r2SCAN+rVV10 gives SrPbI (P4/nmm, no. 129) a formation energy of -1.18 eV/atom.
DFT (r2SCAN) predicts that Na5Li2Hg (P4/nmm) has a formation energy of -0.10 eV/atom.
DFT (r2SCAN) predicts that Lu₂ScIr₃ (P4/mmm, no. 123) has a formation energy of -1.04 eV/atom.
DFT (r2SCAN) predicts that Pb₂Sn (P3̄m1, no. 164) has a formation energy of 0.09 eV/atom.
DFT (r2SCAN) gives CaPb₃Sn (Cmmm, no. 65) a formation energy of -0.28 eV/atom.
DFT (r2SCAN) predicts that La₃ScAl₂H₁₈ (P3̄, no. 147) has a formation energy of -0.42 eV/atom.
DFT (r2SCAN) gives RbPd₂PbBi (Cmcm, no. 63) (spin-restricted) a formation energy of -0.31 eV/atom.
r2SCAN+rVV10 predicts that LiNbSi2P4 (P63/mmc) has a formation energy of -0.47 eV/atom.
r2SCAN+rVV10 gives Sb₂O₃ (Cc, no. 9) a formation energy of -1.43 eV/atom. Experimentally, Sb4O6 (phase not stated) has a formation enthalpy of -1441 kJ/mol (298.15 K).
r2SCAN+rVV10 gives Cs₂TiGe₃O₉ (P6̄c2, no. 188) a formation energy of -2.21 eV/atom.
DFT (r2SCAN) predicts that Li₂MgO₂ (Pbcn, no. 60) has a formation energy of -2.22 eV/atom.
DFT (r2SCAN) predicts that KReO4(CO2) (I-4) has a formation energy of -1.76 eV/atom.
DFT (r2SCAN) predicts that Na₇HgCd (F222, no. 22) has a formation energy of -0.08 eV/atom.
r2SCAN+rVV10 gives Ba₂H₃Cl (P3̄m1, no. 164) a formation energy of -1.29 eV/atom.
r2SCAN+rVV10 gives K₄Lu₃SbSe₈ (R3̄m, no. 166) a formation energy of -1.69 eV/atom.
r2SCAN+rVV10 predicts that MgSc₂Te₂Br₄ (C2/m, no. 12) has a formation energy of -1.65 eV/atom.
r2SCAN+D4 gives SbOCl (Pnma, no. 62) a formation energy of -1.30 eV/atom. In experiments on SbOCl (P21/c), the formation enthalpy is -374 kJ/mol.
r2SCAN+rVV10 gives ScPt₂Si (Cmcm, no. 63) a formation energy of -1.21 eV/atom.
r2SCAN+rVV10 predicts that KVF₆ (R3̄, no. 148) has a formation energy of -3.12 eV/atom.
r2SCAN+rVV10 gives Ag₂BaSnSe₄ (I222, no. 23) a formation energy of -0.86 eV/atom.
DFT (r2SCAN) predicts that ZrTiGeO6 (P312) has a formation energy of -2.90 eV/atom.
DFT (r2SCAN) predicts that YScS₂ (R3̄m, no. 166) has a formation energy of -2.17 eV/atom.
r2SCAN+rVV10 predicts that BaTa₂S₄ (P2₁2₁2₁, no. 19) has a formation energy of -1.64 eV/atom.
DFT (r2SCAN) gives Sc₄OsCl₄ (C2/c, no. 15) a formation energy of -1.70 eV/atom.
r2SCAN+rVV10 predicts that Hg₃In₂Se₆ (R3, no. 146) has a formation energy of -0.44 eV/atom.
DFT (r2SCAN) gives CsUVO₆ (Pbcm, no. 57) a formation energy of -2.88 eV/atom.
DFT-PBEsol predicts that Be₂Br₃F (P3̄1m, no. 162) has a formation energy of -1.55 eV/atom.
r2SCAN+rVV10 gives Ba3GeBr2 (P-3m1) a formation energy of -1.58 eV/atom.
DFT (r2SCAN) gives Pd₂Hg₂In (P4/mbm, no. 127) a formation energy of -0.26 eV/atom.
DFT (r2SCAN) gives ZnSi2As2 (P2221) a formation energy of -0.10 eV/atom.
DFT (r2SCAN) predicts that Ba₃V₂O₈ (R3̄m, no. 166) has a formation energy of -3.15 eV/atom.
optB86b-vdW gives SiCl2 (Pnma) a formation energy of -1.11 eV/atom.